Simulation summary

With SevenNet-0 (machine-learned potential), we obtain for HfZr2GeO8 in Cm a cell volume per atom of 14 Å^3/atom. When CdS (P63mc) is measured, the volume is 25.12 Å³/atom (diffraction). With PET-OMAD-S (machine-learned potential), we obtain for wurtzite CdS a cell volume per atom of 25 Å^3/atom. With WC, we obtain for In2PN in P-4m2 a cell volume per atom of 20 Å^3/atom. Calculations on Ni2AgCu3 in Pm (-1.2% biaxial strain parallel to (001)) with PET-OMat-S (machine-learned potential) yield a cell volume per atom of 12 Å^3/atom. Calculations on InRuF4 in P-43m with PBEsol yield a cell volume per atom of 20 Å^3/atom. With r2SCAN, we obtain for ordered GaTe0.5S0.5 in R-3m a cell volume per atom of 21 Å^3/atom. Calculations on BaCdVO4 in I4mm with LDA yield a cell volume per atom of 13 Å^3/atom. Calculations on Sb2Ba2CuO6 in I4/mmm with MACE-MPA-0 (machine-learned potential) yield a cell volume per atom of 17 Å^3/atom.